{"compound": "Pb4STeSe2", "space_group": "P2_1/m", "method": "PET-OMAD-S (machine-learned potential)", "polycrystalline transverse sound velocity [km s⁻¹]": 1.650, "Debye temperature derived from elastic moduli [K]": 178.6}
{"compound": "W3Fe4Ga", "space_group": "Pmmm", "method": "GGA-PBEsol", "remark": "doubtful", "V/N [Å³ per atom]": 12.7}
{"compound": "Hf5NbRh4", "space_group": "P4/mmm", "method": "HSE06", "density of states within about 0.2 eV of the Fermi energy [states/eV per atom]": 0.597}
{"compound": "(100) CdZnSSe surface", "space_group": "Pmn2_1", "system": "film 6.1 angstroms in thickness", "experimental value": "Cd0.5Zn0.5S0.5Se0.5 (wurtzite, P63mc): band gap 2.43 eV (film, 300 K, optical transmission)", "method": "HSE06", "computed smallest valence-to-conduction band gap at the same k-point [eV]": 3.027}
{"compound": "(11-20) BaGdO2 surface", "space_group": "R-3m", "system": "film 7.1 angstroms in thickness", "method": "GGA-PBEsol", "electron work function [eV]": 2.60}
{"compound": "Ge23Se", "space_group": "P1", "system": "middle pair", "method": "rev-vdW-DF2", "computed ε(lowest unoccupied) − ε(highest occupied) [eV]": 0.000}
{"compound": "SnGeSb4Te8", "space_group": "Pm", "system": "2D sheet, 1L nanosheet", "method": "r2SCAN+D3(BJ)", "remark": "doubtful", "electron affinity [eV]": 4.95}
{"compound": "Tl2Au4S3", "space_group": "Pmmn", "system": "substitutional Ni on the Au site (site 2 of 2), 1 out of 16", "method": "GGA-PBEsol", "total magnetization of the cell [Bohr magnetons]": 1, "maximum site-projected spin moment [Bohr magnetons]": 0.565}
{"compound": "Ca4Al2N", "space_group": "I41/amd", "system": "(110) surface, 8.5 Å film", "method": "r2SCAN+D3(BJ)-ATM", "electron work function [eV]": 2.74}
{"compound": "BaSn2Te3", "space_group": "P-1", "method": "HSE12s", "computed energy gap [eV]": 0.95}
{"compound": "KNaCu2S2", "space_group": "Imm2", "method": "r²SCAN", "hole eff. mass (directional harmonic avg.) [m_e]": 0.311, "energy relative to the composition-weighted average of KCuS and NaCuS in their P63/mmc forms [meV atom⁻¹]": 23.54}
{"compound": "BSeS", "space_group": "P-1", "method": "rVV10", "V/N [Å³ per atom]": 22.6}